Simulation summary

When CsCl-type TlI is calculated with vdW-DF3-opt2, the zone-centre transverse optical phonon frequency is 35.3 1/cm. In experiments on it, the zone-centre TO phonon is 52 cm⁻¹ (CsCl type).
We ran PBE0 on c-Hf₃N₄ and found that its B0 is 227 GPa. Experimentally, Hf3N4 (I-43d) has a bulk modulus of 227 GPa (powder, compression measurements).
We ran r2SCAN0 on Cs2TlAgBr6 (space group Fm-3m) and found that its formation energy per atom is -1.3 eV atom⁻¹.
When NaBrO₃ (space group P2₁3, No. 198) is calculated with HSE06+D3, the ε_inf is 2.57.
When Pd2HfGa (space group Fm-3m) is calculated with r2SCAN, corrected for spin-orbit coupling, the formation energy per atom is -0.7 eV atom⁻¹.
We ran r2SCAN+D3 on delta-MoN (space group P6₃mc, No. 186) and found that its formation energy per atom is -0.6 eV atom⁻¹. Measurements on MoN (phase not stated) find a formation enthalpy of -17 kcal/mol.
We ran rVV10 on Cu₂MnAl Heusler alloy (space group Fm3̄m, No. 225) and found that its total magnetic moment per atom is 0.9 Bohr magnetons per atom. In experiments on Cu2MnAl (Fm-3m), the saturation moment per atom is 1 μB (extrapolated to 0 K).
We ran vdW-DF3-opt2 on the zinc chromium oxide ZnCr₂O₄ (space group Fd3̄m, No. 227) and found that its isotropic shear modulus is 62.6 GPa, its orientation-averaged Young's modulus is 169 GPa, its isotropic Poisson ratio ν is 0.350, its elastic constant C11 is 258 GPa, its elastic constant C12 is 154 GPa and its elastic constant C13 is 154 GPa.